Computed values

DFT-r2SCAN run on palladium silicide PdSi2 [Fm-3m], with the lattice vectors of NiSi2 finished: lowest zone-centre optic mode frequency (negative when imaginary) = 368.4 cm⁻¹
LDA (VWN) run on ScRhCuSi [F-43m] finished: near-Fermi-level density of states (DOS, window half-width ≈ 0.2 eV) = 0.531 states/eV per atom, mean Fermi speed = 4.334 10⁵ m/s
PBEsol+DMFT run on Rh-Pt compound Rh3Pt [I4/mmm] finished: largest local d moment surviving at long times in the paramagnet = 0.157 Bohr magnetons, largest instantaneous d-shell magnetic moment = 1.318 Bohr magnetons, quasiparticle mass renormalization = 1.201
DFT-r2SCAN run on gold aluminum sulfide AuAlS2 [P2/c], uniaxially strained by +1.5% along [001] finished: elastic strain energy = 1.560 meV per atom, uniaxial tensile stress (negative in compression) = 1.750 GPa
BEEF-vdW run on L12 Fe3Ge finished: volume per atom = 12.2 Å³ per atom; vs experiment: Fe3Ge (P63/mmc): volume = 12.21 Å³/atom (diffraction)
DFT-PBEsol run on Ag4Mg2Si2SeS7 [Pm] (remark: doubtful) finished: hole effective mass (harmonic mean over directions) = 0.753 m_e
DFT-PBEsol run on CuAu-type PtNi finished: formation energy per atom = -0.09 eV atom⁻¹; vs experiment: Pt0.5Ni0.5 (alloy, Fm-3m): formation enthalpy = -0.09601 eV/atom (298 K, solid solution, from solid Pt and Ni)
DFT-PBEsol run on rubidium calcium thorium oxide Rb2CaThO4 [P2/m], biaxially strained by +3.6% in the (010) plane, cell otherwise fixed finished: elastic strain energy = 21.31 meV per atom, average in-plane normal stress (+ tensile, − compressive) = 4.809 GPa